Computed values

crystal	symmetry	lab value	method	remark	result
InCrF5	C2/c	-	r2SCAN+U+rVV10	the magnetic order is undecided	largest atomic moment 3.04 μB; magnetisation 0.46 T; lead of parallel spins over the best other order 0.0 meV per magnetic atom
Cs3Cu2O5	C2/m	-	r2SCAN meta-GGA	-	calculated band gap 0.94 eV
LiSrSb	P-62m	LiSrSb (Pnma): volume 27.29 Å³/atom (diffraction)	DFT (PBE)	-	volume 28.6 Å³/atom
SrMoF6	Fm-3m	-	HSE06 hybrid DFT	-	calculated band gap 2.27 eV
NiCo2O3	P-3m1	-	r2SCAN+rVV10	-	volume 9.2 Å³/atom
MoO2F2 (molybdenum dioxydifluoride)	Fmm2	MoO2F2 (phase not stated): density 3.49 g/cm³ (298 K)	r2SCAN meta-GGA	-	density 4.16 g/cm³; energy above competing phases -26 meV/atom; cohesive energy 5.04 eV/atom
CoCr2O6	P4_2/mnm	-	r2SCAN+U	-	volume 9.2 Å³/atom
MgAl2H8 (magnesium aluminium hydride)	C2/m	-	G0W0 with the Bethe-Salpeter equation (from r2SCAN)	-	energy of the lowest direct exciton by G0W0 and the Bethe-Salpeter equation 5.29 eV; calculated binding energy of the exciton that the optical gap counts 0.61 eV